Simulation summary

CsICl2 in R-3m by PET-OMat-S (machine-learned potential) → E_form -1.32 eV per atom; vs experiment: formation enthalpy = -511 kJ/mol (powder, reaction calorimetry with aqueous silver nitrate)
Al4P3N in P-43m by GGA-PBEsol → E_form -0.64 eV per atom